DFT results

We ran r2SCAN+D3(BJ) on alpha-tetrathiafulvalene (C6H4S4) (P21/c) and found that its frequency of the lowest Γ-point optical mode (negative values denote imaginary frequencies) is 39.34 cm-1.
We ran HSE06 on Ru2NiAl4 (R-3m) and found that its N(E) within ~0.2 eV of E$_F$ is 0.252 states/eV per atom.
When VMoF6 (R-3) is calculated with HSE06, the formation enthalpy is -2.98 eV atom⁻¹.
When CsInAs (C2/m) is calculated with MACE-MPA-0 (machine-learned potential), the shear modulus (VRH average) is 5.79 GPa, the Young's modulus E in the Hill approximation is 15.50 GPa, the Hill-averaged Poisson ratio is 0.338, the longitudinal wave speed c$_L$ in a polycrystal is 2.207 km/s, the S-wave velocity of the polycrystalline material is 1.091 km/s and the elastic Debye temperature θ$_D$ is 109.7 K.
We ran LDA on tantalum(IV) sulfide (Pa$\bar{3}$) and found that its cell volume per atom is 17.5 Å^3/atom. Experiment gives TaS2 (Fmm2) a volume of 35.06 Å³/atom (diffraction).
When Co$_4$NiSi$_5$ (P4/m) is calculated with HISS, the calculated electronic band gap is 0.00 eV.
We ran r2SCAN+rVV10 on NbRhPtPd (P4mm) (at the lattice parameters of CrRhPtPd) and found that its N(E) within ~0.4 eV of E$_F$ is 0.758 states/eV per atom.
When TiPt5P (P4/mmm) (+3% biaxial strain in the (001) plane) is calculated with OFR2, the cell volume per atom is 15.5 Å^3/atom.
When TiTaMo5 (Fmm2) is calculated with PBEsol+DMFT, the calculated electronic band gap is 0.00 eV.
When La$_6$In$_2$AlGe (F222) is calculated with PBEsol, the N(E) within ~0.2 eV of E$_F$ is 0.806 states/eV per atom.
We ran GLLB-SC on a freestanding sheet of indium monoselenide (-0.8% uniaxial strain along the shortest lattice vector) and found that its calculated direct gap E$_g$,dir is 2.779 eV.
When Y$_2$FeCo$_3$ (R$\bar{3}$m) is calculated with N12, the N(E) within ~0.2 eV of E$_F$ is 1.114 states/eV per atom, the spin polarization near E$_F$ is -22.16 % and the largest local spin magnetic moment μ$_{spin}$ is 2.025 μ_B.